Simulation summary

## LaZnSi [P-6m2], +1% biaxial strain in the (0001) plane
GGA-PBEsol results
volume per atom: 22.0 Å3/atom

## rhombohedral Mg₂SeTe [R3m, No. 160]
mBEEF results
volume per atom: 29.8 Å3/atom

## MgAg2SnSe4 [I-42m]
SevenNet-l3i5+D3(BJ) (machine-learned potential) results
volume per atom: 27.2 Å3/atom

## wurtzite indium mononitride, -1.5% strain applied along the [1-100] axis
GFN1-xTB (tight binding) results
volume per atom: 17.3 Å3/atom
measured: unstrained InN (P63mc): volume = 15.39 Å³/atom (diffraction)